Simulation summary

DFT-PBEsol run on rhombohedral ScAlO3 (R3c, No. 161), +1.6% biaxial strain parallel to (0001), zero out-of-plane strain finished: mean nearest-neighbour distance = 1.936 angstrom, distance from oxygen to the closest atom in its first coordination shell = 1.900 angstrom, maximum first-shell bond length around oxygen = 2.199 angstrom
PET-OMat-S (machine-learned potential) run on rhombohedral PbZnS2 (R-3m, No. 166) finished: bulk modulus B = 63 GPa
DFT-PBEsol run on LiFe6SnGe3 (R3m), -0.8% biaxial strain in the (0001) plane finished: density of states within about 0.4 eV of the Fermi energy = 0.779 states/eV per atom, largest local spin magnetic moment μ_spin = 1.674 Bohr magnetons, strain energy = 1.326 meV/atom, avg. in-plane stress (+ = tension) = -2.450 GPa
PBEsol+D3 run on tiemannite (HgSe) finished: volume = 28 Å^3/atom [experiment: volume 28.07 Å³/atom (diffraction)]